## tetragonal PtCoNi₆ [P4/mmm, no. 123]
PW91 results
magnetic moment: 0.74 μB/atom

## NiO, sheet, on the lattice of SnO
DFT-PBEsol results
magnetic moment: 0.11 μB/atom

## hexagonal MoVP₂I₂ [P6̄m2, no. 187], at 0.5 GPa
HSEsol results
remark: doubtful
magnetic moment: 0.52 μB/atom

## rhombohedral FeNi₂Cu [R3m, no. 160]
DFT-PBEsol results
magnetic moment: 0.83 μB/atom

## FeVS2Se2 [P-6m2], on the lattice of FeTaS2Se2
DFT (LDA) results
magnetic moment: 0.32 μB/atom

## monoclinic RbCrTi₃O₈ [Cm, no. 8]
DFT-r2SCAN results
magnetic moment: 0.23 μB/atom

## cubic MnCo₃ [Pm3̄m, no. 221], on the lattice of TiCo3
SCAN results
magnetic moment: 2.24 μB/atom
experiment: unstrained Co0.75Mn0.25 (alloy, Fm-3m): saturation moment per atom 0.5 μB (magnetisation)

## KMoIn2F6 [Fm-3m]
LAK results
magnetic moment: 0.30 μB/atom

## cubic Pb₂FeBiO₆ [Fm3̄m, no. 225]
DFT-PBE results
remark: not the ground state; doubtful: the k-mesh, or the interpolation on it, may be too coarse
magnetic moment: 0.29 μB/atom

## MnAl [P4/mmm]
revTPSS results
magnetic moment: 1.17 μB/atom

## tetragonal Ni₆AlGe [P4/mmm, no. 123]
DFT-PBE results
magnetic moment: 0.11 μB/atom

## TaV3O8 [Cmmm], -1.6% biaxial strain in the (100) plane
DFT-PBEsol results
magnetic moment: 0.33 μB/atom

## Ba3MnSb3 [Cmce]
DFT-PBE results
magnetic moment: 0.57 μB/atom

## tetragonal Sr₃V₂O₅Br₂ [I4/mmm, no. 139]
DFT-PBEsol results
magnetic moment: 0.33 μB/atom

## MnSe [P63/mmc], at 4 GPa
DFT-r2SCAN results
remark: not the ground state; doubtful: it relaxed to a cell whose proportions differ from the given one's by over 8%
magnetic moment: 2.48 μB/atom

## MnFe5Se6 [P-3m1]
DFT-r2SCAN results
magnetic moment: 0.79 μB/atom

## rhombohedral CuZnO₂ [R3̄m, no. 166], at 12 GPa
PBE+D4 results
magnetic moment: 0.25 μB/atom

## cubic LiMn₂Te₄ [Fd3̄m, no. 227], spins ferromagnetic
DFT (LDA) results
magnetic moment: 0.97 μB/atom

## trigonal CrFeBi₂ [P3̄m1, no. 164]
DFT-PBEsol results
magnetic moment: 1.14 μB/atom

## RbCoNb2O7 [P2/c]
PBE+U results
magnetic moment: 0.00 μB/atom

## orthorhombic Sr₂InCrO₅ [Ima2, no. 46]
PBE+U results
magnetic moment: 0.00 μB/atom

## monoclinic NaLi₃Cr₂O₆ [P2/c, no. 13]
DFT-r2SCAN results
magnetic moment: 0.00 μB/atom

## orthorhombic CrZn₃Fe₈O₁₆ [C222, no. 21]
PBE+U results
magnetic moment: 1.29 μB/atom

## trigonal WVSeTe₃ [P3m1, no. 156]
DFT (LDA) results
magnetic moment: 0.11 μB/atom

## tetragonal RuCr₂O₆ [P4₂/mnm, no. 136]
PBE+U results
magnetic moment: 0.00 μB/atom

## monoclinic AgCrO₂ [C2/m, no. 12], -2% biaxial strain in the (100) plane
DFT-PBEsol results
magnetic moment: 0.00 μB/atom

## orthorhombic MnS₂ [Pnma, no. 62]
DFT (LDA) results
magnetic moment: 0.00 μB/atom

## perovskite RbMnF₃, on the lattice of KMnF3
DFT-PBEsol results
magnetic moment: 0.00 μB/atom

## rhombohedral BaFeC₂O₆ [R3̄c, no. 167]
DFT-r2SCAN results
magnetic moment: 0.40 μB/atom

## orthorhombic Sb₃Fe₂AlO₉ [Cmmm, no. 65]
DFT-PBEsol results
magnetic moment: 0.36 μB/atom

## PdNi [P-6m2], +0.75% biaxial strain in the (10-10) plane
DFT (LDA) results
magnetic moment: 0.52 μB/atom

## tetragonal Ba₂FeNbO₆ [P4/mmm, no. 123]
HSE03 results
remark: not the ground state
magnetic moment: 0.50 μB/atom